First-principles data

Ni₃Co₃Mg₂C₂ in #47 was studied in DFT (LDA), where its volume equals 10 Å³ per atom.
Within DFT (PBEsol), CoAg3 in Pmm2 (-1.5% uniaxial strain along [100]) is found to have a volume of 15 Å³ per atom.
cubic MoBaO₃ ((110) in-plane biaxial strain of +1%) was studied in DFT (r2SCAN), where its volume equals 13 Å³ per atom.
Within r2SCAN+rVV10, SrSnBr4 in P4/nmm is found to have a lattice constant a of 5.599 Å, a lattice constant c of 11.90 Å, a density of 4.682 g/cm³, a mean distance to the nearest neighbour of 2.940 Å, a shortest distance from Br to its first shell of neighbours of 2.678 Å and a longest distance from Br to its first shell of neighbours of 3.517 Å.
hexagonal boron nitride ((0001) in-plane biaxial strain of +1.2%) was studied in LDA (VWN), where its theoretical smallest direct gap equals 3.304 eV. Experiment gives BN (hexagonal (h-BN), P63/mmc) a smallest direct gap of 6.4 eV (film, 300 K, photocurrent spectroscopy).
cubic LAO in #221 was studied in DFT (r2SCAN), where its theoretical band gap equals 3.8 eV. Experiment gives LaAlO3 (R-3c) a band gap of 5.6 eV (single crystal, optical measurement).
AgCoAl in I4mm (+1.5% biaxial strain in the (001) plane) was studied in DFT (PBE), where its theoretical band gap equals 0.0 eV.
Al₃Ga₅As₄Sb₄ in #8 (under uniaxial strain of +2% in the [100] direction) was studied in SevenNet-l3i5 (machine-learned potential), where its energy relative to the unstrained cell equals 2.237 meV/atom and its uniaxial stress, positive in tension equals 1.342 GPa.
chromium(III) bromide in #148 (-1.5% (0001) biaxial strain, out-of-plane dimension fixed) was studied in vdW-DF-C09, where its hole mass (harmonic mean over directions) equals 2.723 m_e and its largest spin moment on one atom equals 3.050 μB. As measured, unstrained CrBr3 (rhombohedral BiI3 type, R-3) has an ordered moment of 2.83 μB (for Cr, polarized neutron diffraction).
Zn₈S₅Se₃ in #156 was studied in Stillinger-Weber (force field), where its shear modulus (Hill average) equals 31.66 GPa, its Young's modulus (Hill average) equals 84.48 GPa, its elastic constant C11 equals 123.5 GPa, its elastic constant C12 equals 63.56 GPa, its elastic constant C13 equals 61.99 GPa and its elastic constant C33 equals 143.1 GPa.
Within DFT (PBEsol), Nb₂HfCN₂ in #12 is found to have a theoretical band gap of 0.0 eV.
SnSi₅C₆ in #5 (external pressure of 15 GPa) was studied in GFN1-xTB (tight binding) (remark: doubtful), where its electron effective mass equals 0.42 electron masses.
lithia in #225 was studied in HSE06@PBE, where its theoretical band gap equals 6.7 eV. Measurements on it find an optical gap of 6.6 eV (optical absorption).
Within DFT (PBE), TiSiC₂ in #156 is found to have a volume of 12 Å³ per atom.
Within DFT (PBEsol), bcc iron in #229 is found to have a magnetic moment of 2.1 μB per atom. As measured, it has a saturation moment per atom of 2.216 μB (extrapolated to 0 K).
Within PET-OMat-S (machine-learned potential), a 2D form of Sb₂SeTe₂ (both in-plane lattice constants changed by +1.5%) (remark: without LO-TO splitting) is found to have a highest zone-center phonon of 167 cm⁻¹.
Within DFT (PBEsol), ZrHf₃O₈ in #121 (under uniaxial strain of -1% in the [001] direction) (remark: doubtful) is found to have a hole mass (harmonic mean over directions) of 1.775 m_e.
Within GLLB-SC, Ge₂N₂O in #44 is found to have an electron effective mass of 0.34 electron masses.
In₅Cl₉ in #167 ((0001) in-plane biaxial strain of -1.2%) was studied in DFT (PBEsol), where its lattice constant a equals 12.09 Å, its lattice constant c equals 17.54 Å, its density equals 4.007 g/cm³, its mean distance to the nearest neighbour equals 2.653 Å, its shortest distance from Cl to its first shell of neighbours equals 2.422 Å and its longest distance from Cl to its first shell of neighbours equals 2.639 Å. As measured, unstrained In5Cl9 (R-3c) has a = 12.343, c = 17.831 Å (diffraction).
silicon carbide in #186 ((0001) in-plane biaxial strain of +1%) was studied in DFT (PBE), where its theoretical band gap equals 1.9 eV. Experiment gives unstrained SiC (phase not stated) a band gap of 3.3 eV.
InSc₂N₃ in #12 (ordering with C2/m symmetry, 50% of pairs unlike) was studied in MACE-MPA-0 (machine-learned potential), where its volume equals 12 Å³ per atom.
Within PBE+D3(BJ), MoSeTe in #187 is found to have an elastic constant C13 of 13.81 GPa, an elastic constant C33 of 66.94 GPa and an elastic constant C44 of 26.62 GPa.
Within GFN1-xTB (tight binding), SiGe in Imm2 is found to have a transverse speed of sound in a polycrystal of 3.303 km/s and an elastic Debye temperature of 384.5 K.
Ba2ZrTiO6 in P4/mmm (at 16 GPa) was studied in r2SCAN+SOC, where its volume equals 13 Å³ per atom.
Within PBE+D3(BJ), MoW₂NbSe₈ in #25 (under uniaxial strain of +3% in the [001] direction) (remark: doubtful) is found to have a density of states within about 0.4 eV of the Fermi level of 0.264 states/eV per atom.
Within CHGNet 0.3.0 (machine-learned potential), SZO in #63 is found to have a volume of 14 Å³ per atom. When SrZrO3 (Pnma) is measured, the volume is 13.79 Å³/atom (diffraction).
Within DFT (PBE), A15 PbV₃ (under uniaxial strain of -0.8% in the [111] direction) is found to have a lattice constant a of 5.020 Å, a density of 9.452 g/cm³, a mean distance to the nearest neighbour of 2.584 Å, a shortest distance from V to its first shell of neighbours of 2.510 Å, a longest distance from V to its first shell of neighbours of 3.114 Å and a mean transverse strain of 0.390 %. Measurements on unstrained PbV3 (A15, Pm-3n) find a = 4.937 Å.
SrBiO2I in Cmcm (-0.5% biaxial strain in the (010) plane) was studied in PBE0@PBE, where its theoretical band gap equals 4.6 eV.
Within DFT (r2SCAN), Ni₂Na₂Si₂O₇ in #40 is found to have a largest spin moment on one atom of 1.700 μB.
Within DFT (PBE), hafnium titanate in #12 (ordering with C2/m symmetry, 75% of pairs unlike) is found to have a formation energy of -3.2 eV per atom. In the lab, HfTiO4 (orthorhombic alpha-PbO2 type, disordered, Pbcn) shows a formation enthalpy of -2034 kJ/mol (powder, 298 K, oxide-melt solution calorimetry with tabulated oxide enthalpies).
rutile MgF2 in P42/mnm (-3.6% biaxial strain in the (001) plane, other dimensions held) was studied in GW (G0W0 from LDA), where its theoretical band gap equals 12.3 eV. Experiment gives unstrained MgF2 (P42/mnm) an optical gap of 11.8 eV (single crystal).
Within PET-MAD-S 1.6 (machine-learned potential), MoW₂HfN₄ in #164 (+2.4% (112̄0) biaxial strain, out-of-plane dimension fixed) is found to have an energy relative to the unstrained cell of 27.47 meV/atom and a mean in-plane stress, positive in tension of 17.12 GPa.